{"compound": "Ti4AgZn", "space_group": "P4/mmm, tetragonal", "system": "(110) surface, 6.2 Å film", "method": "HSE06", "theoretical band gap [eV]": 0.00}
{"compound": "BaSrCu2Si2", "system": "(11-20)-oriented film, about 8 Å thick, with Cs for the outermost Ba", "method": "HSEsol+SOC", "theoretical band gap [eV]": 0.00}
{"compound": "Ge2Bi2S5", "space_group": "P-3m1, trigonal", "system": "2D form, 2 layers", "method": "HSE06", "theoretical band gap [eV]": 1.06}
{"compound": "Cs2BaCdAs2", "space_group": "P-4m2, tetragonal", "method": "HSE06", "theoretical band gap [eV]": 0.76}
{"compound": "Ti5Se4", "space_group": "I4/m", "system": "(101) surface, 12.9 Å film", "method": "HSE06", "theoretical band gap [eV]": 0.00}
{"compound": "MgSnZn2O4", "space_group": "Cm", "system": "(010) surface, 8.4 Å film", "method": "HSE06", "remark": "doubtful: the cells may differ in a second way, such as a distortion that only some of them made, so their differences needn't come from the stated change", "theoretical band gap [eV]": 1.91}
{"compound": "hcp ruthenium", "system": "(10-11) surface, 10.2 Å film", "method": "HSEsol", "theoretical band gap [eV]": 0.00, "measured": "bulk Ru (P63/mmc): band gap 0 eV (a metal, no gap)"}
{"compound": "MgSc5Ni6", "space_group": "Immm, orthorhombic", "method": "HSEsol", "theoretical band gap [eV]": 0.00}
{"compound": "Fe2Pt2Pd5", "space_group": "C2/m, monoclinic", "method": "HISS", "theoretical band gap [eV]": 0.00}
{"compound": "FeCo2", "space_group": "C2/m, monoclinic", "method": "HSEsol", "theoretical band gap [eV]": 0.00}
{"compound": "Zn2Al7", "space_group": "P-31m, trigonal", "system": "(10-10) surface, 4.2 Å film", "method": "HSE06", "theoretical band gap [eV]": 0.00}
{"compound": "Zr4VN4", "space_group": "I4/m, tetragonal", "system": "(101) surface, 7.6 Å film", "method": "PBEsol+DMFT", "theoretical band gap [eV]": 0.00}
{"compound": "Nb3CN2", "space_group": "Immm, orthorhombic", "method": "PBEsol", "theoretical band gap [eV]": 0.00}
{"compound": "Zr6AlAs2", "space_group": "P-62m, hexagonal", "system": "(10-10) surface, 19.0 Å film", "method": "HSE06", "theoretical band gap [eV]": 0.00}
{"compound": "Ba3Pd3Cu", "system": "(001)-oriented film, about 15 Å thick (on the ordered crystal's own axes), with Pt for the outermost Pd", "method": "HSE06", "theoretical band gap [eV]": 0.00}
{"compound": "Si2C (disilicon carbide)", "space_group": "P2/m, monoclinic", "system": "(010) surface, 7.7 Å film", "method": "PBEsol", "theoretical band gap [eV]": 0.00}